| Formula | Symmetry | System | Method | Average volume per atom [Å^3/atom] | observed |
|---|---|---|---|---|---|
| InWO4 | Cmmm | +1% isotropic strain within the (001) plane | DFT (LDA) | 11.9 | - |
| Li2H4O2BrI | Pmm2 | -0.5% uniaxial strain along [001] | r2SCAN+D3(BJ) | 13.8 | - |
| Pb4CdTe3Se2 | C2/m | - | GFN1-xTB (tight binding) | 28.3 | - |
| NiAs-type MgSe | - | -1.5% isotropic strain within the (0001) plane | DFT-PBEsol | 19.8 | - |
| beta-TaNO | P2_1/c | - | DFT-r2SCAN | 10.7 | volume = 10.66 Å³/atom (diffraction) |
| Pb3SnGe4Si4 | P1 | - | MACE-MPA-0 (machine-learned potential) | 26.9 | - |
| GaN | R3m | at 2.5 gigapascals | DFT-PBEsol | 11.2 | GaN (P63mc) at ambient pressure: volume = 11.52 Å³/atom (diffraction) |
| 1T-NbTe2 | P-3m1 | at 1 GPa | optB86b-vdW | 25.8 | NbTe2 (C2/m) at ambient pressure: volume = 26.20 Å³/atom (diffraction) |
| ordered Cd0.75Hg0.25Te | P3m1 | - | PET-OMAD-S (machine-learned potential) | 34.4 | - |
| zinc-blende Sn0.5Ge0.5 | - | -2.25% isotropic strain within the (110) plane | PET-MAD-S 1.6 (machine-learned potential) | 28.3 | - |
| CuIrMo6 | Pm-3 | - | MACE-MPA-0 (machine-learned potential) | 15.2 | - |
| LiZrSe2 | P-3m1 | -1.5% uniaxial strain along [0001] | TM | 19.3 | - |